Computed values

GaBP2 [P-4m2] | LDA | volume 15.4 Å³/atom
antifluorite Li2Te, +2.4% strain applied along the [111] axis | PBE | volume 23.5 Å³/atom [experimental value: unstrained Li2Te (Fm-3m): volume 22.93 Å³/atom (diffraction)]